We ran PBEsol on a substitutional manganese impurity at the zirconium site in Ta2ZrC3 (P-3m1) (substitution level 1/4) and found that its lattice constant a is 3.160 Å, its lattice constant c is 7.789 Å, its mean distance from the doped site to its 6 nearest neighbours is 2.220 Å and its change in volume per atom is -2.258 %.
When Ni8CO (P4/mmm) is calculated with PBEsol, the lattice constant a is 3.700 Å and the lattice constant c is 7.383 Å.
When a substitutional indium impurity at the silicon site (site 1 of 2) in SrBaSi4 (P-3m1) (substitution level 1/16) is calculated with PBE, the lattice constant a is 4.090 Å, the lattice constant c is 10.43 Å, the mean distance from the doped site to its 3 nearest neighbours is 2.587 Å and the change in volume per atom is 2.583 %.
When a substitutional vanadium impurity at the titanium site in TiZrHfN3 (P3m1) (substitution level 1/4) is calculated with PBE, the lattice constant a is 3.168 Å, the lattice constant c is 7.666 Å, the mean distance from the doped site to its 6 nearest neighbours is 2.188 Å and the change in volume per atom is -0.621 %.
We ran r2SCAN on AlB2-type NbB2 (P6/mmm) and found that its lattice constant a is 3.100 Å and its lattice constant c is 3.327 Å. In experiments on it, a = 3.086, c = 3.306 Å (AlB2 type, X-ray diffraction).
We ran r2SCAN on a substitutional strontium impurity at the potassium site in RbKH2 (P4/mmm) (substitution level 1/8) and found that its lattice constant a is 4.129 Å, its lattice constant c is 5.853 Å, its mean distance from the doped site to its 6 nearest neighbours is 2.568 Å and its change in volume per atom is -0.027 %.
When a substitutional tantalum impurity at the titanium site in FeB-type TiSi (Pnma) (with 12.5% tantalum) is calculated with PBE, the lattice constant a is 6.523 Å, the lattice constant b is 3.657 Å, the lattice constant c is 5.014 Å, the mean distance from the doped site to its 7 nearest neighbours is 2.649 Å and the change in volume per atom is 0.279 %.
We ran PBE on Fe substituting for Pt in BaPtSb (P-6m2) (1 in 8) and found that its lattice constant a is 4.586 Å, its lattice constant c is 4.982 Å, its mean distance from the doped site to its 3 nearest neighbours is 2.577 Å and its change in volume per atom is 0.127 %.
We ran PBEsol on Co3Si (P63/mmc) and found that its lattice constant a is 4.919 Å, its lattice constant c is 3.930 Å, its density is 8.264 g/cm³, its mean distance to the nearest neighbour is 2.418 Å and its shortest distance between two atoms is 2.418 Å. Measurements on it find a = 4.98, c = 4.07 Å (powder).
We ran PBEsol on BaCP2 (R-3m) and found that its lattice constant a is 5.186 Å, its lattice constant c is 17.27 Å, its density is 2.617 g/cm³, its mean distance to the nearest neighbour is 2.046 Å and its shortest distance between two atoms is 1.649 Å.
We ran PBE+D3(BJ) on Mo2WTaSe8 (P-6m2) and found that its lattice constant a is 3.315 Å and its lattice constant c is 25.38 Å.
We ran PBEsol on PdMn (P4/mmm) and found that its lattice constant a is 2.778 Å and its lattice constant c is 3.631 Å. When it is measured, a = 2.877, c = 3.585 Å (diffraction).
When a substitutional chlorine impurity at the sulfur site (next to 1 Cd and 3 Mg) in CdMgS2 (R3m) (substitution level 1/14) is calculated with PBEsol, the lattice constant a is 4.104 Å, the lattice constant c is 19.92 Å, the mean distance from the doped site to its 4 nearest neighbours is 2.705 Å and the change in volume per atom is 2.426 %.
We ran PBEsol on Ni2ZnO4 spinel and found that its lattice constant a is 8.152 Å, its density is 6.051 g/cm³, its mean distance to the nearest neighbour is 1.937 Å and its mean distance from Zn to its 4 nearest neighbours is 1.955 Å.
We ran PBE on Sb substituting for Te (6-fold site) in a sheet of Bi2Te3 (1 in 21) and found that its lattice constant a is 4.420 Å, its height between the outermost atoms is 7.584 Å, its mean distance from the doped site to its 6 nearest neighbours is 3.227 Å and its change in area per atom is -0.159 %.
We ran PBE on a substitutional bismuth impurity at the tin site in SnSiC2 (P6_3mc) (with 25% bismuth) and found that its lattice constant a is 3.347 Å, its lattice constant c is 11.80 Å, its mean distance from the doped site to its 4 nearest neighbours is 2.526 Å and its change in volume per atom is 7.205 %.
We ran PBE on B1 PbS and found that its lattice constant a is 5.999 Å. Measurements on it find a = 5.936 Å (galena).
We ran r2SCAN on a substitutional sulfur impurity at the iodine site (next to 6 Na) in Na3KI4 (Pm-3m) (substitution level 1/16) and found that its lattice constant a is 6.612 Å, its mean distance from the doped site to its 6 nearest neighbours is 3.069 Å and its change in volume per atom is -1.315 %.
When a substitutional indium impurity at the tin site in SnSi3CGe3 (Cm) (substitution level 1/4) is calculated with PBE, the lattice constant a is 7.779 Å, the lattice constant b is 7.576 Å, the lattice constant c is 6.607 Å, the mean distance from the doped site to its nearest neighbour is 2.280 Å and the change in volume per atom is -0.165 %.
We ran r2SCAN on a substitutional nickel impurity at the iron site in Al9Fe2Ba (P6/mmm) (substitution level 1/4) and found that its lattice constant a is 7.919 Å, its lattice constant c is 3.950 Å, its mean distance from the doped site to its 9 nearest neighbours is 2.475 Å and its change in volume per atom is -0.234 %.
When Se substituting for Cl in hexagonal LaCl3 (P63/m) (1 in 18) is calculated with PBE, the lattice constant a is 7.656 Å, the lattice constant c is 4.371 Å, the mean distance from the doped site to its 11 nearest neighbours is 3.355 Å and the change in volume per atom is 1.622 %.
We ran PBEsol on a substitutional zinc impurity at the gallium site in a sheet of GaSe (substitution level 1/18) and found that its lattice constant a is 3.774 Å, its height between the outermost atoms is 4.837 Å, its mean distance from the doped site to its 4 nearest neighbours is 2.435 Å and its change in area per atom is 0.898 %.
We ran PBE+D3(BJ) on HfSSe (P-3m1) and found that its lattice constant a is 3.657 Å, its lattice constant c is 23.69 Å, its density is 7.009 g/cm³, its mean distance to the nearest neighbour is 2.579 Å and its mean spacing of the layers is 5.922 Å.
We ran PBEsol on MgZnSe2 (P3m1) and found that its lattice constant a is 4.081 Å and its lattice constant c is 20.15 Å.
We ran PBE on PtTiSi (F-43m) and found that its lattice constant a is 5.902 Å.
When a substitutional bismuth impurity at the hafnium site in SnHfO4 (Cmmm) (substitution level 1/4) is calculated with PBE, the lattice constant a is 6.894 Å, the lattice constant b is 6.943 Å, the lattice constant c is 3.272 Å, the mean distance from the doped site to its 6 nearest neighbours is 2.231 Å and the change in volume per atom is 2.934 %.
We ran PBEsol on HfC (Immm) and found that its lattice constant a is 3.256 Å, its lattice constant b is 3.257 Å, its lattice constant c is 4.605 Å, its density is 12.96 g/cm³, its mean distance to the nearest neighbour is 2.302 Å and its mean distance from Hf to its 6 nearest neighbours is 2.303 Å. In experiments on HfC (rock salt, Fm-3m), the density is 12.67 g/cm³ (theoretical density).
We ran r2SCAN on Ge7Si5 (P3m1) and found that its lattice constant a is 3.938 Å and its lattice constant c is 19.27 Å.
We ran PBEsol on NiCoCr2Sb2 (R3m) and found that its lattice constant a is 4.071 Å and its lattice constant c is 19.99 Å.
When C15 Zn2Mg is calculated with r2SCAN, the lattice constant a is 7.274 Å.
When Ga substituting for Ni in PtNiAl3 (P3m1) (1 in 6) is calculated with r2SCAN, the lattice constant a is 4.159 Å, the lattice constant c is 5.034 Å, the mean distance from the doped site to its 11 nearest neighbours is 2.728 Å and the change in volume per atom is 2.161 %.
When Al2GaScO6 (R3) is calculated with r2SCAN, the lattice constant a is 4.975 Å and the lattice constant c is 13.25 Å.